cubic perovskite CsCaCl3 (Pm-3m), -1.5% biaxial strain in the (110) plane / GW (G0W0@PBE) / calculated Eg^dir 8.122 eV
Cs₂SnGeBr₆ (P4/mmm) / PET-MAD-S 1.6 (machine-learned potential) / atomic volume 36.9 Å^3/atom
MgSnO₂ (Ama2) / GGA-PBE / atomic volume 15.8 Å^3/atom
InGaSeTe, nanosheet / GGA-PBEsol (remark: doubtful) / conduction band minimum below the vacuum level 4.68 eV
GaPO₄ (P3₁21), at 15 GPa / GGA-PBEsol / atomic volume 10.1 Å^3/atom; vs experiment: GaPO4 (C2221) at ambient pressure: volume = 13.89 Å³/atom (diffraction)
GaAl7P8 (Pm) / r2SCAN meta-GGA / E_f -0.71 eV/atom
Y₆InGaN₈ (C2/m) / PET-OMAD-S (machine-learned potential) / arithmetic mean of the Voigt and Reuss shear moduli 75.42 GPa / Young's modulus (Voigt–Reuss–Hill average) 196.2 GPa / Voigt-Reuss-Hill Poisson ratio ν_VRH 0.301 / longitudinal sound speed in the polycrystalline material 6.426 km s⁻¹ / isotropic aggregate VS 3.429 km s⁻¹ / θD from elastic constants 479.8 K
AgLiTaNbO₆ (R3), +2% uniaxial strain along [0001] / MACE-MPA-0 (machine-learned potential) / atomic volume 12.2 Å^3/atom
HfZrO₄ (P2₁/c) / GGA-PBEsol / atomic volume 12.6 Å^3/atom
Nb₂CoAlS₂ (Pm) / r2SCAN meta-GGA / density of electronic states g(E) within roughly 0.2 eV on either side of the Fermi level 0.344 states/eV per atom
MgCdZnSe₃ (P3m1) / PET-OMAD-S (machine-learned potential) / bulk elastic modulus 52 GPa
BAl₃Sb₄ (Pmm2), at 4.5 GPa / GGA-PBEsol / maximum distance from Sb to its first-shell neighbors 2.734 Å / ΔV/V0 -13.38 %
MoC₂ (P6₂22) / r2SCAN meta-GGA / E_f 1.25 eV/atom
Pb₂SSe, nanosheet / r2SCAN meta-GGA / ionization potential (IP) 4.39 eV
Ti3TaSi3Ge (Pm) / GGA-PBE / density of electronic states g(E) within roughly 0.2 eV on either side of the Fermi level 0.557 states/eV per atom
HfTi₂VO₈ (Pm), +0.8% uniaxial strain along [100] / GGA-PBEsol / net magnetization 0.08 μB/atom
NbS₂ (P3̄m1), +2% biaxial strain in the (0001) plane / optB88-vdW (remark: without LO-TO splitting) / ω_max(Γ) 368 cm^-1; vs experiment: unstrained NbS2 (3-layer polytype, R3m): highest zone-centre phonon = 450 cm⁻¹ (Raman spectroscopy)
ilmenite-type MgGeO₃ (R3̄), +1.5% uniaxial strain along [11-20] / DFT-LDA (remark: doubtful) / hole eff. mass (directional harmonic avg.) 1.971 m_0
BaSrHf₂O₆ (Fm3̄m) / GGA-PBEsol / calculated density 7.960 g/cm3 / ⟨dNN⟩ 2.239 Å / cell length a 8.270 Å / average distance from the Hf site to its 6 nearest neighbors 2.068 Å
BeCd2HgSe4 (Pmm2) / GGA-PBEsol (remark: without LO-TO splitting) / ω_max(Γ) 472 cm^-1
TiTa₃Mo₄ (Cmm2), -0.5% biaxial strain in the (010) plane / GGA-PBEsol / density of electronic states g(E) within roughly 0.2 eV on either side of the Fermi level 0.911 states/eV per atom / elastic strain energy 0.795 meV per atom / half-trace of the in-plane stress tensor (compression negative) -1.472 GPa
Zn3SeTe2 (C222) / GGA-PBEsol / hole eff. mass (directional harmonic avg.) 0.190 m_0 / total energy with respect to the I4̄m2-ordered phase -0.493 meV per atom
MgSeO₄ (Cmcm), +3% biaxial strain in the (001) plane / HSE06@PBE / calculated Eg^dir 4.832 eV
SbVC₂ (P6₃mc) / PET-MAD-S 1.6 (machine-learned potential) / lowest ω_opt(Γ) (< 0 if imaginary) 52.12 cm^-1